RuFeS4 (space group P2/m), biaxially strained by +1.5% in the (010) plane by PBEsol => volume per atom 14.3 Å³ per atom
wurtzite magnesium oxide (space group P63mc), +3% biaxial (11-20) strain at constant perpendicular cell length by GW (G₀W₀@PBE) => calculated min. direct gap 5.323 eV [experimental value: unstrained MgO (Fm-3m): band gap 7.7 eV (direct, optical)]
Mg3B2O6 (space group Pnnm), +0.75% biaxial strain in the (010) plane by PBEsol => strain-induced change in total energy 0.839 meV per atom, mean in-plane normal stress in the tension-positive convention 2.329 GPa
yttrium dodecaboride (YB12) (space group Fm-3m) by PET-OMat-S (machine-learned potential) => volume per atom 8.1 Å³ per atom [experimental value: volume 8.11 Å³/atom (diffraction)]
barium nickel fluoride (BaNiF4) (space group Cmc21) by r²SCAN => magnetic moment per atom 0.00 μB/atom
Pb2SeTe (space group P3m1) by PBE => lowest optical phonon frequency at Γ (imaginary shown as negative) 29.55 cm-1
AlGa2P3 (space group I-4m2) by PBEsol => calculated min. direct gap 1.670 eV
Zr2CN (space group Pnma) by r²SCAN => calculated density 6.875 g cm⁻³, mean NN distance 2.322 angstrom, cell parameter a 11.20 angstrom, cell parameter along the b axis 3.232 angstrom, lattice parameter c 5.565 angstrom
B2NP (space group R3m) by MACE-MPA-0 (machine-learned potential) => compression modulus 218 GPa
Mg3CdGe2Si2N8 (space group P1) by PET-OMat-S (machine-learned potential) => GH 91.94 GPa, VRH Young's modulus 230.0 GPa, Voigt-Reuss-Hill Poisson ratio ν_VRH 0.251, isotropic aggregate VP 7.942 km/s, transverse elastic wave velocity in the polycrystal 4.581 km/s, elastic Debye temperature θD 664.8 K
Ru2PtNi9 (space group P4/mmm) by WC => DOS within ~0.4 eV of EF 1.633 states/eV per atom, electron spin polarization in an energy window around EF -21.83 %, max. atomic spin moment ms 0.900 μ_B
Mg3ZnSn2O8 (space group R-3m) by mBJ (remark: doubtful) => hole effective mass (harmonic mean over directions) 2.190 m₀
ε-FeSi-type nickel monosilicide, uniaxially strained by +4.5% along [110] by PET-OMat-S (machine-learned potential) => volume per atom 11.5 Å³ per atom [experimental value: unstrained NiSi (Pnma): volume 12.15 Å³/atom (diffraction)]
Co3NiSi8 (space group R-3m) by PBE => volume per atom 12.9 Å³ per atom
In5NAs4 (space group R3m), strained +4.5% in shear between [0001] and [1-100] by r²SCAN => mean NN distance 2.491 angstrom, shortest bond length from In to its first coordination sphere 2.163 angstrom, first-shell In bond distance (max.) 2.643 angstrom
SnSiGe2 (space group P-4m2) by PBE => lowest optical phonon frequency at Γ (imaginary shown as negative) 68.28 cm-1
CdMgSSe (space group Pmm2) by PBE => compression modulus 49 GPa
BST50 (BaSrTi2O6) (space group Fm-3m) by SevenNet-0 (machine-learned potential) => formation energy from the elements -3.15 eV/atom
Sr2PbNbO6 (space group I4/m) by PBE => volume per atom 14.9 Å³ per atom
LiGa3 (space group Pm-3m) by PBEsol => Voigt-Reuss-Hill Poisson ratio ν_VRH 0.317, isotropic aggregate VP 3.954 km/s, transverse elastic wave velocity in the polycrystal 2.046 km/s, elastic Debye temperature θD 269.6 K
NbTi3Si2Ge2 (space group Pmmm), +2.25% uniaxial strain along [010], other dimensions held by PBE (remark: doubtful: the k-mesh, or the interpolation on it, may be too coarse) => DOS within ~0.2 eV of EF 0.612 states/eV per atom
W7Mo (space group C2/m), biaxially strained by +1% in the (001) plane by PBE => first-shell Mo bond distance (max.) 2.783 angstrom, strain perpendicular to the (001) plane -0.812 %
Al2Cu (space group P-3m1), +4.5% biaxial strain in the (11-20) plane, other dimensions held by PBE (remark: without LO-TO splitting) => highest Γ-point phonon frequency 274 cm-1
NbReTe4 (space group P-6m2) by rev-vdW-DF2 => formation energy from the elements -0.13 eV/atom